crystal & symmetry & system & theory & remark & result & experimental value \\
\hline
cubic Laves phase YAl$_{2}$ & - & - & LDA & - & formation energy -0.6 eV per atom & formation enthalpy -151 kJ/mol (298 K) \\
HoVO4 & I41/amd & - & PBE & - & bulk modulus 131 GPa & bulk modulus 143 GPa (powder, high-pressure X-ray diffraction in argon) \\
MgFe2O4 & Imma & - & PBE+D3 & D3 may have made this false & volume 10 Å³ per atom & MgFe2O4 (P4122): volume 9.98 Å³/atom (diffraction) \\
LiSrAlF$_{6}$ (LiSAF) & - & - & HSE06 & - & elastic constant C33 103 GPa; elastic constant C44 43.1 GPa; elastic constant C66 32.2 GPa & - \\
Gd-Pt compound GdPt & #62 & - & BEEF-vdW & - & formation energy -1.2 eV per atom & formation enthalpy -218.6 kJ/mol (powder, direct synthesis calorimetry) \\
YMnO3 & P63cm & - & r2SCAN+D3 & - & volume 12 Å³ per atom & volume 12.52 Å³/atom (200 K, diffraction) \\
sodium iridium oxide Na$_{2}$IrO$_{3}$ & #12 & - & optB88-vdW & - & lattice constant a 5.508 Å; lattice constant b 9.505 Å; lattice constant c 5.572 Å; cell angle β 109.58 degrees & a = 5.427, b = 9.395, c = 5.614 Å (monoclinic honeycomb, single crystal, x-ray diffraction, on the paper's own axes) \\
barium zinc fluoride BaZnF$_{4}$ & #36 & - & vdW-DF3-opt2 & - & bulk modulus 59 GPa & - \\
WOCl4 & I4 & - & revPBE & - & formation energy -1.2 eV per atom & formation enthalpy -671 kJ/mol (298 K) \\
orthorhombic Sb$_{2}$Se$_{3}$ & #62 & r2SCAN+rVV10 optimized structure & diffusion Monte Carlo & - & cohesive energy 2.83 eV per atom & cohesive energy 2.82 eV per atom (heats of formation) \\
Sr$_{2}$Si$_{5}$N$_{8}$ & #31 & - & HSE06+D3 & - & formation energy -1.4 eV per atom & - \\
potassium iodide KI & #225 & - & PBEsol & - & lattice constant a 7.005 Å & a = 7.049 Å (diffraction) \\
CoGa3 & P42/mnm & - & r2SCAN+D4 & - & lattice constant a 6.156 Å; lattice constant c 6.364 Å & a = 6.242, c = 6.441 Å (powder X-ray diffraction with Si internal standard) \\
monoclinic perovskite BiMnO$_{3}$ & #15 & - & r2SCAN & - & volume 12 Å³ per atom & - \\
C54 TiSi$_{2}$ & - & - & optB86b-vdW & - & bulk modulus 144 GPa & bulk modulus 148.9 GPa (single crystal, Hill average of Nakamura's measured elastic constants) \\
Bi$_{3}$(TeO$_{6}$)(BO$_{3}$) & #173 & structure from r2SCAN relaxation & QSGW & - & calculated least direct gap 5.64 eV & - \\